SCAN predicts that a nanosheet of Tl2AlGaSe2Te2 has a theoretical minimum direct band gap of 1.031 eV. GGA-PBE gives LaGdCuO4 in I4mm ((001) in-plane biaxial strain of +1.5%, no out-of-plane cell relaxation) a magnetic moment of 0.99 Bohr magnetons per atom. PET-OMAD-S (machine-learned potential) predicts that corundum-type In2O3 in R-3c (remark: without LO-TO splitting) has a highest-frequency Γ mode without LO–TO splitting of 585 cm-1. In experiments on it, the highest zone-centre phonon is 590.3 cm⁻¹ (powder, room-temperature Raman scattering). GGA-PBEsol gives ScBN2 in P4/mmm a D(E) averaged from about 0.2 eV below to about 0.2 eV above E_F of 0.156 states/eV per atom, a Fermi-surface average of v_F of 4.826 10⁵ m/s, a G_VRH of 133.6 GPa, an isotropic Young's modulus in the Voigt–Reuss–Hill (VRH) scheme of 333.1 GPa, an elastic modulus C11 of 467.2 GPa and an elastic modulus C12 of 52.92 GPa. MACE-MPA-0 (machine-learned potential) predicts that LaYAu2Bi4 in P4mm has a mean atomic volume of 27.8 Å³ per atom. GFN1-xTB (tight binding) gives RuCo2Ni2Si10 in I4mm (pressure: 4 GPa) a mean atomic volume of 14.2 Å³ per atom. GGA-PBEsol predicts that Co2HfSi2 in I4/mmm ((001) biaxial strain, ε = -1.2%) has a length of lattice vector a of 3.645 Å, a c-axis lattice parameter of 9.609 Å, a D_calc of 9.172 g/cm3, an avg. NN distance r_NN of 2.330 Å, a minimum first-shell coordination distance d_min of Hf of 2.826 Å and a longest Hf–X distance (X = first-shell neighbor) of 3.015 Å. r²SCAN predicts that MgZn2Te3 in P3m1 (+0.8% biaxial strain in the (11-20) plane) has a lattice strain Δd/d_0 of the (11-20) planes of -0.666 %. LDA predicts that CoPd3GeSi3 in Pm has a mean atomic volume of 13.8 Å³ per atom. PBEsol+U gives Cd4Mg2S3Se3 in P3m1 a direction-averaged hole mass m_h (harmonic mean) of 0.385 m₀. PET-OMat-S (machine-learned potential) predicts that Nb2W2As3P5 in Cm (+2% uniaxial strain parallel to [010]) has a mean atomic volume of 16.7 Å³ per atom. SevenNet-l3i5 (machine-learned potential) gives layered perovskite Sr2RuO4 in I4/mmm ((001) biaxial strain, ε = -0.8%) a mean atomic volume of 14.0 Å³ per atom. When unstrained Sr2RuO4 (I4/mmm) is measured, the volume is 13.63 Å³/atom (295 K, diffraction). GGA-PBEsol predicts that ordered Ge0.8Si0.2 in Imma has a length of lattice vector a of 3.983 Å, a unit-cell parameter b of 3.987 Å, a c-axis lattice parameter of 28.14 Å, a D_calc of 4.735 g/cm3, an avg. NN distance r_NN of 2.432 Å and a minimum first-shell coordination distance d_min of Ge of 2.421 Å. TPSS gives LiHNb2O6 in R3 (pressure: 1.5 GPa) (remark: doubtful: the k-points may have missed a band edge, or a crossing of bands) an average electron effective mass of 1.71 m₀. r2SCAN+D3(BJ) predicts that TaPI in P3m1 has a D_calc of 8.017 g/cm3, an avg. NN distance r_NN of 2.601 Å, a length of lattice vector a of 3.543 Å and a c-axis lattice parameter of 25.82 Å. HSE06@PBE gives Ba3ZrSn2O9 in P-3m1 a theoretical E_g of 4.14 eV.